Computed values

MACE-MPA-0 (machine-learned potential) predicts that MoRu2Co (space group P-6m2) has a softest optical mode frequency at q = 0 (negative if unstable) of 98.87 cm⁻¹.

AM05 predicts that CoMgO$_2$ (space group Pmn2$_1$) (+2% (010) biaxial strain) has a theoretical bandgap energy of 0.00 eV.

PBE predicts that CoIn$_2$Ni (space group P4/mmm) has a net magnetization of 0.23 μB per atom.

SevenNet-l3i5 (machine-learned potential) predicts that Ga5AlN5As (space group Cm) has a ΔH$_f$ of -0.37 eV/atom.

PBE predicts that Se$_4$Ta$_3$ (space group C2/m) (fixed Ta$_3$Te$_4$ cell) has a mean distance to the closest neighbouring atom of 2.648 Å and a mean first-shell distance at the Se site of 2.825 Å.

PBEsol+SOC predicts that CuSbS$_2$ (copper antimony disulfide) (space group R-3m) has an atomic volume of 18.1 Å³ per atom. Experimentally, CuSbS2 (Pnma) has a volume of 20.70 Å³/atom (diffraction).

HSE06@PBE predicts that a 2D sheet of ordered W$_{0.5}$Mo$_{0.5}$Se$_{0.75}$S$_{0.25}$Te (both in-plane lattice constants changed by +0.5%) (remark: doubtful) has an ionization energy of 5.65 eV.

HSE06@PBE predicts that SnSi4Ge5 (space group Imm2) (+2% biaxial strain in the (001) plane) has a theoretical bandgap energy of 0.70 eV.